Computed values

HSE06 gives NaMnSb in P4/nmm, #129 (remark: not the ground state) a max. atomic spin moment m_s of 4.706 μB. In experiments on NaMnSb (P4/nmm), the ordered moment is 4.08 μB (for Mn, at 24 K, by neutron diffraction).

rSCAN predicts that Ga2Al2N3Sb in Cm, #8 (remark: doubtful: it includes the strain energy of another functional's geometry) has an E_form of -0.44 eV/atom.

r²SCAN predicts that Ca3NP in P6_3/mmc, #194 has a V/N of 21.2 Å3/atom. In the lab, Ca3NP (Pm-3m) shows a volume of 21.16 Å³/atom (diffraction).

PET-MAD-S 1.6 (machine-learned potential) gives Nb3MoRu2 in Cmmm (-0.75% biaxial strain in the (001) plane) a lowest optical phonon frequency at Γ (imaginary shown as negative) of 114.8 cm^-1.

PBEsol gives Cu2Ga2Se3S in C2 an orientationally averaged effective hole mass (harmonic average) of 0.149 m_e, a Hill shear modulus of 32.21 GPa, an E_VRH of 84.39 GPa, a highest phonon frequency at q = 0 for the cell used in the calculation of 320.8 cm^-1, a CuGaSe2–CuGaS2 mixing energy (I-42d endmembers as reference) of 3.726 meV/atom and a Voigt-Reuss-Hill Poisson ratio ν_VRH of 0.310.

r²SCAN gives WAl in P4/nmm, #129 an ab-plane ρ × λ of 11.07 10⁻¹⁶ Ω m² and a ρλ figure of merit for c-axis transport of 30.52 10⁻¹⁶ Ω m².

LDA gives L12 TiCo3 in Pm-3m a magnetic moment per atom of 0.64 μB per atom.

MS-B86bl gives AgY2Sc in P4/mmm, #123 a calculated electronic band gap of 0.00 eV.

LDA gives ordered HgS0.5Te0.5 in P-4m2, #115 ((001) biaxial strain, ε_∥ = +3%, ε_⊥ = 0) a total energy per atom referenced to zero strain of 19.61 meV/atom and an average in-plane stress (tensile positive) of 3.361 GPa.

MACE-MPA-0 (machine-learned potential) gives Ag2CaCl4 in C2/m, #12 a bulk elastic modulus of 17 GPa.

r2SCANh predicts that HfZr2PbO8 in I-42m, #121 (pressure: 10 GPa) has a calculated electronic band gap of 3.55 eV.

PBEsol gives rock-salt NaCl in Fm-3m (+1.6% biaxial strain in the (110) plane) a lowest optical phonon frequency at Γ (imaginary shown as negative) of 144.8 cm^-1, a mean high-frequency relative permittivity of 2.550 and a direction-averaged n(0) of 1.597. As measured, unstrained NaCl (Fm-3m) has a refractive index of 1.54 (visible). As measured, unstrained NaCl (NaCl structure, Fm-3m) has an electronic permittivity of 2.25 (square of refractive index).

r2SCAN+rVV10 predicts that AlBN2 in Cm, #8 ((010) biaxial strain, ε_∥ = +1%, ε_⊥ = 0) has a total energy per atom referenced to zero strain of 2.640 meV/atom and an average in-plane stress (tensile positive) of 5.258 GPa.

HSE06 gives HgGa4P4Se in R3m (-0.75% biaxial strain in the (0001) plane) a calculated minimum direct band gap of 1.657 eV, a total energy per atom referenced to zero strain of 1.309 meV/atom and an average in-plane stress (tensile positive) of -1.299 GPa.

r²SCAN gives La2O2Se in P-3m1 (at 1 GPa) a lattice parameter a of 4.075 Å, a c-axis length of 7.143 Å, a crystal density of 6.285 g/cm³, an avg. NN distance r_NN of 2.546 Å, a smallest first-neighbour distance of oxygen of 2.401 Å and a longest O bond length in the first coordination shell of 2.435 Å. Experiment gives La2O2Se (hexagonal La2O3 type, P-3m1) at ambient pressure a = 4.07, c = 7.124 Å.

PBEsol gives WMo2Cr in F-43m, #216 (-1.5% (001) biaxial strain) (remark: without LO-TO splitting) a top zone-centre optical mode of 274 cm^-1.

PBEsol+D4 gives Rb6OTe2 in P-3m1, #164 a bulk elastic modulus of 17 GPa.

PBEsol gives IrCuGaAl in Cmme, #67 a room-temperature resistivity of 21.9 uOhm cm.

HSE06 gives MgMoCl6 in R-3, #148 a lowest optical phonon frequency at Γ (imaginary shown as negative) of 94.54 cm^-1.

PET-OMAD-S (machine-learned potential) gives YRuAl in P-6m2, #187 (remark: without LO-TO splitting) a top zone-centre optical mode of 342 cm^-1.

r²SCAN predicts that RbCdClBr2 in P2_1/m, #11 has a V/N of 32.6 Å3/atom.

SCAN+rVV10 gives AlP in P4_2/mnm, #136 a V/N of 21.3 Å3/atom.

DD-r2SCANH predicts that K2ZnGeCl6 in R3, #146 has a calculated minimum direct band gap of 6.979 eV.

HISS predicts that Co3Si in P6_3/mmc, #194 (+3% (10-10) biaxial strain) has a N(E) within ~0.2 eV of E_F of 0.456 states/eV per atom, a total energy per atom referenced to zero strain of 30.09 meV/atom and an average in-plane stress (tensile positive) of 15.43 GPa.